First-principles data

Crystal; Space group; Case; experiment; Functional; Remark; Result
MgZnO2; P4/mmm; (110) surface, 6.4 Å film; -; DFT (PBEsol); -; "average nearest-neighbour interatomic distance 2.108 Å; film thickness t from the outermost nuclear positions 4.340 Å; min. internuclear distance 2.089 Å"
LaLuN2; P4/mmm; (110) surface, 12.4 Å film; -; DFT (LDA); -; surface energy per unit area 0.6 J/m²
rocksalt ZrN; -; neutral N self-interstitial (Nᵢ), 32-site supercell, μ_Zr at the Zr-rich limit; -; DFT (PBEsol); -; energy of formation 7.0 eV
InBr₃; C2/m, no. 12; -; volume = 30.33 Å³/atom (diffraction); PBE+D3(BJ); -; mean atomic volume 31 Å^3/atom
1T-SnSe₂; P-3m1, no. 164; two-dimensional (2D) nanosheet, 3 layers thick; -; MACE-MPA-0+D3(BJ) (machine-learned potential); -; cleaving energy 0.4 J/m²
PtPdGeSi; P21/m; (010) surface, 5.4 Å film; -; PET-MAD-S 1.6 (machine-learned potential); -; surface energy per unit area 1.3 J/m²
BiPb; P2₁/m, no. 11; (010) facet, 13.4 Å thick film; -; DFT (PBEsol); -; surface energy per unit area 0.4 J/m²
ordered Hg₀.₂₅Zn₀.₇₅S₀.₅Te₀.₅; P1, no. 1; -; -; DFT (PBEsol); -; mean atomic volume 25 Å^3/atom
Al4P3As; Amm2; -; -; DFT (PBE); -; mean atomic volume 22 Å^3/atom
VAlO3; R-3; -; -; DFT (PBEsol); -; maximum atom-resolved spin moment 1.452 Bohr magnetons
ordered W₀.₂₅Mo₀.₇₅N; P-6m2, no. 187; -; -; LAK; -; average DOS within approximately ±0.4 eV of the Fermi level 0.350 states/eV per atom
AlHf₃N; Cmcm, no. 63; -; -; DFT (PBEsol); -; mean atomic volume 16 Å^3/atom
AlIn3N4; P-43m; -; -; DFT (PBEsol); -; "G_VRH 64.61 GPa; aggregate Young's modulus Y (VRH) 169.6 GPa; excess enthalpy over a mechanical mixture of F-43m InN and F-43m AlN 32.76 meV/atom; Poisson's ratio (Hill) 0.312; HV (empirical estimate) 9.756 GPa; longitudinal sound velocity vl (polycrystalline) 6.125 km s⁻¹"
AlTlPAs; P3m1, no. 156; (11-20) facet, 6.2 Å thick film; -; DFT (PBEsol); -; E_vac − E_CBM 4.8 eV
LaYO3; C2/m; (001) surface, 17.2 Å film; -; vdW-DF-C09; doubtful: it includes the strain energy of another functional's geometry; surface energy per unit area 1.1 J/m²
Hf4S5Se3; Cm; sheet, 2 layers; -; rev-vdW-DF2; -; calculated minimum direct band gap 0.766 eV
Li₃Sb; P6₃/mmc, no. 194; (11-20) facet, 9.1 Å thick film; -; PET-OMat-S (machine-learned potential); -; surface energy per unit area 0.5 J/m²
In₂Cu₃ScO₆; C2/m, no. 12; neutral interstitial H atom (Hᵢ), 36-atom cell, chemical potentials of the pure elements; -; MACE-MPA-0 (machine-learned potential); -; energy of formation 0.4 eV
ordered In₀.₅Ga₀.₅Sb; P3m1, no. 156; (11-20) facet, 8.9 Å thick film; bulk In0.5Ga0.5Sb (alloy, F-43m): band gap = 0.34 eV; HSE03; -; calculated bandgap 1.3 eV
ordered InAl₀.₅Ga₀.₅O₃; R3, no. 146; neutral Ga-on-In antisite (Ga_{In}) (site 1 of 2), 40-atom cell, chemical potentials of the pure elements; -; DFT (PBE); -; energy of formation -0.7 eV
Pt₃TeS₃Se₂; Cm, no. 8; Fe-on-Pt substitution (Fe_{Pt}) (next to 3 S, 1 Se and 2 Te), 1 out of 9; -; SevenNet-0 (machine-learned potential); doubtful: it includes the strain energy of another functional's geometry; ΔE_sub 0.1 eV
Li3N-type Na₃N; -; -; -; PBE+D3; -; average DOS within approximately ±0.4 eV of the Fermi level 0.122 states/eV per atom
FeLaSr₂O₆; R-3, no. 148; -; -; DFT (LDA); -; maximum atom-resolved spin moment 2.404 Bohr magnetons
SnSi5N8; Pm; -; -; PET-OMat-S+D3(BJ) (machine-learned potential); -; incompressibility 168 GPa
FeSi-type MnSi; -; (001) facet, 6.8 Å thick film; -; DFT (PBEsol); -; work function 4.3 eV
ordered Sn₀.₂₅Si₀.₂₅Ge₀.₅; R3m, no. 160; neutral Ge-on-Si antisite (Ge_{Si}), periodic cell with 28 atoms; -; DFT (PBE); -; "mean outward relaxation of the nearest neighbours around the defect 0.051 Å; maximum host-atom displacement 0.052 Å"
Pb₂Sr₂O₃S; Fmm2, no. 42; -; -; HSE06@PBE; -; "calculated widest gap in the density of states around EF 1.306 eV; calculated HOMO-LUMO gap 1.306 eV"
BiMg₂Sb₃O₁₂; Cmm2, no. 35; neutral O vacancy (V_{O}) (site 2 of 6), periodic cell with 36 atoms; -; hybrid DFT (HSE06); -; "calculated widest gap in the density of states around EF 0.994 eV; calculated HOMO-LUMO gap 0.994 eV"
HInO₂; Pmn2₁, no. 31; (100) facet, 8.3 Å thick film; HInO2 (Pmn21): optical gap = 3.7 eV (at an unstated temperature, by diffuse reflectance, on a powder); DFT (PBE); -; calculated bandgap 1.4 eV
SnPb₂I₆; P3m1, no. 156; Al-on-Pb substitution (Al_{Pb}) (site 2 of 2), 1 out of 8; -; vdW-DF-C09; doubtful: it includes the strain energy of another functional's geometry; ΔE_sub 0.9 eV
alpha-LiH₂N; I-4, no. 82; neutral Li vacancy (V_{Li}) (13-fold site), 32-atom cell, chemical potentials of the pure elements; -; WC; doubtful: it includes the strain energy of another functional's geometry; energy of formation 3.4 eV
Sc2InGaO6; R3; -; -; MACE-MPA-0 (machine-learned potential); -; mean atomic volume 12 Å^3/atom